Relaxed structures from a DFT study of Sc on Si's site in Si3N4 (P31c)

They can include metastable forms and reference structures, such as a clean host or a free molecule. Learned potentials proposed many of the starting structures, and made any amorphous part.

A periodic cell (N96ScSi71, charge -4, atomic moments summing to 0.5 μB), relaxed in r2SCAN with forces of up to 0.10 eV/Å left:
168
Lattice="0 13.4278 0 11.6288 6.7139 0 -3.8763 6.7139 -11.2395" pbc="T T T"
Si -2.338 10.539 -11.236
Si 1.611 17.245 -11.233
Si 7.538 19.595 -11.237
Si 2.513 23.566 -11.235
Si 5.458 24.03 -11.199
N -2.681 8.832 -11.057
N 5.299 13.253 -11.142
N 1.242 11.307 -11.012
N -2.449 13.517 -10.977
N 1.222 15.555 -11.028
Sc 6.491 16.69 -10.976
N -2.579 17.956 -11.046
N 5.02 18.17 -11.037
N 1.445 20.108 -11.028
N 5.074 22.308 -11.02
N 2.708 9.334 -9.701
N -1.64 11.124 -9.722
N 2.85 13.128 -9.718
N -1.132 16.036 -9.713
N 2.173 17.827 -9.687
N -0.944 19.756 -9.703
N 6.719 19.84 -9.702
N 6.089 24.606 -9.707
Si 1.329 12.312 -9.598
Si -1.627 12.858 -9.609
Si 6.186 13.18 -9.603
N 7.937 13.319 -9.626
N 0.012 13.433 -9.584
Si 0.346 15.129 -9.588
Si 8.042 15.09 -9.574
Si -2.476 18.93 -9.607
Si 5.195 18.941 -9.566
Si 2.279 19.565 -9.587
N 3.88 20.173 -9.56
Si 4.196 21.843 -9.596
N 6.339 14.988 -9.536
N -0.002 8.94 -8.747
N 3.904 15.669 -8.708
N 7.746 22.377 -8.745
Si 5.619 16.389 -8.615
Si -1.365 9.978 -8.452
Si 6.392 23.461 -8.474
Si -0.217 7.246 -8.431
Si 1.563 9.602 -8.437
Si 3.68 13.986 -8.415
Si -2.302 16.28 -8.442
Si 2.592 16.706 -8.403
Si 7.517 20.688 -8.446
N -2.594 8.8 -8.206
N 1.206 11.29 -8.214
N -2.458 13.446 -8.217
N 1.258 15.554 -8.203
N -2.61 17.957 -8.196
N 1.43 20.169 -8.2
N 5.119 22.28 -8.208
N 5.206 13.257 -8.106
N 4.907 18.084 -8.129
N -1.03 6.999 -6.895
N 2.158 9.041 -6.892
N -1.168 10.799 -6.911
N 6.608 10.785 -6.898
N 2.816 13.72 -6.891
N -1.688 15.716 -6.907
N 6.046 15.755 -6.907
N 6.716 20.454 -6.9
Si 2.227 7.309 -6.769
Si 0.304 11.719 -6.796
Si 8.061 11.727 -6.824
N -0.01 13.419 -6.787
N 7.729 13.421 -6.809
Si -1.641 13.988 -6.798
Si 6.081 14.031 -6.828
Si 9.055 14.528 -6.805
Si 1.308 14.551 -6.792
N 2.657 17.529 -6.846
Si 5.183 21.274 -6.796
Si 4.115 18.467 -6.734
N 3.843 20.19 -6.698
N 3.875 11.185 -5.924
N -0.023 17.897 -5.924
N 7.726 17.887 -5.92
Si -0.238 6.152 -5.61
Si 2.522 10.16 -5.625
Si 5.457 10.538 -5.633
Si 3.658 12.881 -5.636
Si 6.35 16.85 -5.647
Si -1.375 16.863 -5.643
Si 1.533 17.23 -5.597
Si 9.303 17.223 -5.645
Si 7.505 19.574 -5.636
N 1.4 6.692 -5.384
N 5.087 8.854 -5.399
N 1.236 11.308 -5.407
N 8.986 11.319 -5.427
N 5.287 13.425 -5.391
N 1.176 15.545 -5.394
N 8.956 15.54 -5.412
N 5.08 18.019 -5.371
N 9.158 20.087 -5.428
N -1.192 2.608 -4.134
N -1.042 6.398 -4.078
N 2.712 9.32 -4.105
N 6.054 11.112 -4.094
N 2.837 13.108 -4.094
N 6.58 16.047 -4.087
N 2.152 17.814 -4.064
N 9.964 17.78 -4.13
N 6.688 19.835 -4.112
Si 2.226 6.123 -3.961
Si 4.187 8.404 -3.984
Si 1.303 12.297 -3.979
Si 9.051 12.287 -3.987
Si 6.111 12.85 -3.99
N -0.03 13.404 -3.988
N 7.743 13.423 -3.998
Si 0.268 15.114 -3.975
Si 8.052 15.125 -3.989
Si 5.175 19.01 -3.97
Si 9.975 19.509 -4.014
N 3.856 6.704 -3.947
N 7.722 8.918 -3.184
N 0.002 8.934 -3.137
N 3.866 15.654 -3.141
Si 7.52 7.232 -2.832
Si -0.236 7.252 -2.792
Si 1.572 9.584 -2.825
Si 9.305 9.562 -2.823
Si 6.404 9.974 -2.822
Si 3.644 13.966 -2.816
Si 5.435 16.313 -2.815
Si 2.509 16.677 -2.794
Si 10.277 16.684 -2.818
N 1.414 6.734 -2.58
N 5.108 8.821 -2.596
N 1.209 11.266 -2.606
N 8.922 11.264 -2.629
N 5.288 13.442 -2.598
N 1.245 15.497 -2.614
N 8.989 15.544 -2.609
N 5.085 18.001 -2.584
N 9.104 20.002 -2.649
N 9.928 8.844 -1.464
N 2.753 4.039 -1.266
N 6.71 6.995 -1.297
Si 9.973 7.199 -1.262
N 2.225 9.012 -1.312
N 6.591 10.804 -1.302
N 2.851 13.701 -1.283
N 10.596 13.779 -1.264
N 6.021 15.739 -1.274
N 10.477 17.49 -1.286
Si 4.184 4.989 -1.158
N 3.875 6.696 -1.157
Si 2.245 7.284 -1.154
Si 5.193 7.822 -1.173
Si 0.325 11.682 -1.156
Si 8.073 11.746 -1.177
N 0.003 13.363 -1.201
N 7.737 13.466 -1.232
Si 6.119 14.008 -1.18
Si 1.292 14.514 -1.172
Si 9.058 14.574 -1.157
N 0.147 4.615 -0.467
N 3.913 11.165 -0.341
N 7.722 17.869 -0.331
Si 7.53 6.128 -0.015
Si 2.575 10.117 -0.025
Si 3.689 12.85 -0.014

A periodic cell (N96ScSi71, charge -4, atomic moments summing to 0.6 μB), relaxed in r2SCAN with forces of up to 0.13 eV/Å left:
168
Lattice="0 13.4278 0 11.6288 6.7139 0 -3.8763 6.7139 -11.2395" pbc="T T T"
Si 3.677 12.897 -11.225
Si 1.594 17.187 -11.22
Si 2.531 23.634 -11.211
Si 5.478 24.002 -11.216
N -2.707 8.877 -11.028
N 1.257 11.361 -10.999
N 5.326 13.393 -11.041
N -2.435 13.548 -10.972
N 1.148 15.519 -10.999
N -2.602 18.009 -11.025
N 1.423 20.154 -10.984
N 5.139 22.334 -10.984
N 2.741 9.365 -9.699
N -1.682 11.132 -9.72
N 2.86 13.145 -9.695
N -1.158 16.065 -9.697
N 2.148 17.821 -9.68
Si 5.197 18.907 -9.734
N -1.012 19.832 -9.711
N 6.708 19.909 -9.733
N 6.091 24.58 -9.69
Si 1.328 12.337 -9.576
Si -1.643 12.869 -9.597
Si 6.147 12.9 -9.588
N -0.006 13.431 -9.551
N 7.797 13.4 -9.616
Si 0.296 15.128 -9.562
Si 8.057 15.114 -9.578
Si -2.538 19.008 -9.605
Si 2.284 19.565 -9.593
Si 4.213 21.833 -9.595
N 6.585 15.848 -9.516
N 3.882 20.167 -9.521
N 0.023 8.962 -8.761
N 3.876 15.68 -8.702
N 7.747 22.401 -8.725
Si -1.337 9.993 -8.457
Si -0.208 7.27 -8.438
Si 1.589 9.616 -8.434
Si 3.68 13.991 -8.403
Si -2.316 16.328 -8.438
Si 5.473 16.351 -8.39
Si 2.532 16.711 -8.41
Si 7.507 20.702 -8.45
Si 6.401 23.445 -8.412
N -2.573 8.811 -8.225
N 1.219 11.303 -8.203
N 5.306 13.446 -8.204
N -2.47 13.454 -8.207
N 1.24 15.549 -8.192
N -2.663 18.01 -8.215
N 5.059 18.034 -8.182
N 1.427 20.163 -8.203
N 5.124 22.291 -8.201
N -1.012 7.027 -6.903
N 2.18 9.037 -6.897
N -1.159 10.815 -6.92
N 6.599 10.826 -6.878
N 2.84 13.717 -6.893
N -1.68 15.741 -6.928
N 2.71 17.535 -6.874
N 6.722 20.463 -6.898
Si 2.256 7.301 -6.793
Si 0.312 11.73 -6.784
Si 8.062 11.762 -6.792
N -0.004 13.431 -6.772
N 7.756 13.447 -6.817
Si -1.637 14.01 -6.795
Si 1.332 14.542 -6.779
Si 9.073 14.552 -6.795
N 6.02 15.749 -6.819
Si 4.187 18.457 -6.778
N 3.877 20.161 -6.752
Si 5.191 21.283 -6.794
Si 6.09 14 -6.714
N 0.02 17.91 -5.966
N 3.855 11.199 -5.941
N 7.744 17.901 -5.924
Si -1.337 16.879 -5.669
Si -0.196 6.169 -5.638
Si 2.527 10.169 -5.625
Si 5.434 10.592 -5.596
Si 3.732 12.906 -5.597
Si 6.382 16.86 -5.585
Si 1.573 17.244 -5.613
Si 9.323 17.244 -5.643
Si 7.517 19.589 -5.63
N 9.043 11.343 -5.453
N 1.437 6.701 -5.407
N 5.069 8.867 -5.418
N 1.229 11.307 -5.396
N 5.315 13.376 -5.386
N 1.223 15.558 -5.397
N 8.967 15.57 -5.414
N 5.106 18.029 -5.38
N 9.167 20.113 -5.416
N -1.165 16.024 -4.184
N -0.957 6.416 -4.102
N 2.722 9.332 -4.101
N 2.847 13.127 -4.084
N 2.155 17.833 -4.073
N 9.996 17.808 -4.139
N 6.704 19.822 -4.102
Si 2.234 6.137 -3.972
N 3.857 6.701 -3.986
Si 4.184 8.396 -4.008
N 6.008 11.017 -4.037
Si 1.327 12.316 -3.982
Si 9.151 12.299 -3.997
N -0.011 13.423 -3.976
N 7.861 13.436 -4.018
Si 0.295 15.131 -3.985
Si 8.077 15.121 -3.974
N 6.615 16.075 -4.043
Si 5.178 19.023 -3.977
Si 9.993 19.53 -4.004
Si 6.475 12.552 -3.336
N 7.752 8.877 -3.214
N 3.865 15.687 -3.159
N 0.029 8.972 -3.144
Si 9.322 9.569 -2.883
Si 7.542 7.213 -2.82
Si -0.206 7.289 -2.807
Si 1.596 9.611 -2.82
Si 6.386 9.858 -2.807
Si 3.676 13.992 -2.829
Si 5.433 16.336 -2.807
Si 2.516 16.697 -2.806
Si 10.304 16.718 -2.827
N 9.069 11.251 -2.659
N 1.441 6.766 -2.584
N 5.098 8.72 -2.611
N 1.234 11.293 -2.599
N 1.239 15.538 -2.604
N 9.019 15.607 -2.607
N 5.079 18.027 -2.589
N 9.119 19.961 -2.607
N 5.289 13.535 -2.52
N 9.961 8.832 -1.529
Si 7.779 11.864 -1.494
N 2.753 4.054 -1.268
N 6.732 7.012 -1.27
Si 9.997 7.211 -1.251
N 2.223 9.048 -1.292
N 2.849 13.754 -1.276
N 10.618 13.832 -1.285
N 10.497 17.525 -1.279
Si 4.19 5.001 -1.157
Si 2.258 7.314 -1.152
Si 5.19 7.808 -1.154
N 6.584 10.505 -1.231
Si 0.348 11.713 -1.167
N 0.02 13.389 -1.177
N 7.704 13.685 -1.159
Si 1.297 14.56 -1.164
Si 9.077 14.632 -1.156
N 5.963 15.848 -1.229
N 3.869 6.693 -1.145
Si 6.093 14.136 -1.105
N 0.138 4.664 -0.439
N 3.907 11.192 -0.303
N 7.77 17.925 -0.291
Si 1.539 3.86 -0.022
Si 2.564 10.158 -0.001
Sc 10.124 10.234 -0.019
N 8.637 11.603 -0.006
Si 3.679 12.886 -0.009
Si 11.421 12.957 -0.004

A periodic cell (N48ScSi35, charge -5), relaxed in HSE06 with forces of up to 0.13 eV/Å left:
84
Lattice="3.8763 -6.7139 5.6197 -7.7525 0 5.6197 -3.8763 -6.7139 -5.6197" pbc="T T T"
N -3.781 -6.764 -3.907
Si -5.1 -7.646 -3.12
N -2.546 -8.975 -2.66
N -2.596 -4.539 -2.622
N -6.351 -6.605 -2.478
N -8.816 -6.37 -1.29
N -1.023 -6.316 -1.291
N -1.125 -2.611 -1.254
Si -2.562 -5.487 -1.165
N -5.705 -4.271 -1.209
Si -4.18 -8.319 -1.101
N -3.935 -6.421 -1.076
Si -5.566 -5.994 -1.037
Sc -1.507 -10.011 -0.208
Si -5.962 -9.456 -0.085
Si -7.973 -7.205 -0.009
Si -0.222 -7.223 -0.041
Si -5.234 -3.187 0.008
N -2.892 -8.634 0.126
Si -2.28 -2.769 0.073
N -2.629 -4.476 0.227
N -6.474 -6.454 0.357
Si -2.661 -7.811 1.546
N -1.08 -7.065 1.477
N -8.754 -7.003 1.533
N -5.025 -4.031 1.512
N -5.679 -9.028 1.639
Si -5.549 -7.298 1.571
Si -3.577 -4.998 1.587
N -1.656 -2.39 1.64
Si 0.259 -11.761 1.675
N -1.168 -10.858 1.674
Si -10.23 -7.903 1.686
N -3.954 -6.66 1.666
N 0.041 -4.656 2.236
N -3.906 -11.157 2.492
N -7.736 -4.44 2.495
Si 1.562 -3.899 2.642
Si -4.079 -12.843 2.803
Si -2.331 -10.501 2.821
Si -5.263 -10.15 2.836
Si -0.226 -6.279 2.76
Si -7.959 -6.133 2.798
Si -6.166 -3.802 2.777
Si -1.257 -3.667 2.783
Si -9.085 -3.403 2.808
N -6.526 -11.327 3.016
N -2.715 -8.804 2.989
N 1.349 -6.949 2.98
N -6.327 -6.664 3.031
N -2.636 -4.699 2.956
N -6.54 -2.122 2.996
N 2.244 -4.662 3.974
N -1.054 -6.453 4.301
N -5.506 -4.359 4.275
Si -6.499 -12.309 4.439
N -4.997 -9.372 4.376
Si -3.565 -8.386 4.43
Si 2.192 -6.283 4.379
Si -5.491 -6.099 4.431
N -0.931 -3.359 4.396
N -3.878 -6.692 4.469
Si -2.532 -5.548 4.454
Si -7.393 -1.707 4.461
N -7.638 -8.818 5.19
N -3.766 -2.157 5.23
N 0.004 -8.91 5.341
Si -5.084 -3.226 5.534
Si -6.209 -9.596 5.601
Si -0.155 -7.197 5.614
N -6.643 -11.28 5.816
N -2.628 -8.749 5.835
N 1.418 -6.729 5.77
N -6.323 -6.641 5.834
N -2.704 -4.54 5.819
N -6.387 -2.086 5.777
N -5.013 -4.107 7.001
N -5.508 -9.04 7.1
Si -5.512 -7.304 7.209
N -1.024 -6.979 7.151
Si -3.567 -4.984 7.216
Si -2.555 -7.779 7.257
N -3.891 -6.696 7.274
N -3.874 -6.766 10.056

A periodic cell (N48ScSi35, charge -5), relaxed in DD-RSH-CAM with forces of up to 0.20 eV/Å left:
84
Lattice="3.8763 -6.7139 5.6197 -7.7525 0 5.6197 -3.8763 -6.7139 -5.6197" pbc="T T T"
N -3.777 -6.765 -3.904
Si -5.098 -7.644 -3.119
N -2.55 -8.982 -2.682
N -2.586 -4.546 -2.623
N -6.348 -6.603 -2.475
N -8.815 -6.372 -1.284
N -1.022 -6.318 -1.287
N -1.128 -2.607 -1.253
Si -2.563 -5.487 -1.163
N -5.7 -4.269 -1.201
Si -4.184 -8.313 -1.09
N -3.937 -6.415 -1.077
Si -5.565 -5.991 -1.036
Sc -1.5 -10.016 -0.199
Si -5.972 -9.457 -0.077
Si -7.973 -7.205 -0.002
Si -0.219 -7.222 -0.037
Si -5.232 -3.187 0.015
N -2.885 -8.63 0.124
Si -2.28 -2.769 0.076
N -2.639 -4.473 0.225
N -6.472 -6.463 0.352
Si -2.663 -7.809 1.544
N -1.081 -7.062 1.477
N -8.753 -7.001 1.537
N -5.028 -4.032 1.517
N -5.67 -9.031 1.643
Si -5.546 -7.299 1.57
Si -3.579 -4.999 1.588
N -1.654 -2.39 1.642
Si 0.262 -11.763 1.68
N -1.166 -10.864 1.688
Si -10.228 -7.902 1.678
N -3.953 -6.659 1.663
N 0.038 -4.653 2.251
N -3.902 -11.16 2.512
N -7.734 -4.44 2.509
Si 1.563 -3.904 2.638
Si -4.077 -12.845 2.811
Si -2.329 -10.504 2.832
Si -5.259 -10.153 2.841
Si -0.228 -6.277 2.758
Si -7.96 -6.131 2.802
Si -6.167 -3.801 2.781
Si -1.26 -3.665 2.784
Si -9.083 -3.405 2.812
N -6.518 -11.333 3.009
N -2.722 -8.808 2.984
N 1.352 -6.934 2.961
N -6.326 -6.655 3.024
N -2.63 -4.705 2.95
N -6.548 -2.124 2.989
N 2.241 -4.657 3.972
N -1.055 -6.453 4.298
N -5.507 -4.358 4.276
Si -6.498 -12.309 4.436
N -4.999 -9.369 4.378
Si -3.565 -8.387 4.427
Si 2.192 -6.278 4.36
Si -5.49 -6.098 4.425
Si -2.534 -5.551 4.447
N -0.954 -3.339 4.391
N -3.878 -6.694 4.461
Si -7.395 -1.702 4.456
N -7.636 -8.817 5.211
N -3.773 -2.158 5.25
N 0.004 -8.91 5.357
Si -5.089 -3.227 5.539
Si -6.207 -9.595 5.605
Si -0.158 -7.199 5.61
N 1.411 -6.731 5.74
N -6.653 -11.278 5.811
N -2.62 -8.744 5.829
N -6.318 -6.649 5.824
N -2.71 -4.545 5.812
N -6.385 -2.079 5.767
N -5.014 -4.115 6.999
N -5.508 -9.043 7.104
Si -5.509 -7.306 7.2
N -1.02 -6.978 7.152
Si -3.566 -4.988 7.21
Si -2.552 -7.78 7.254
N -3.888 -6.699 7.266
N -3.875 -6.763 10.047
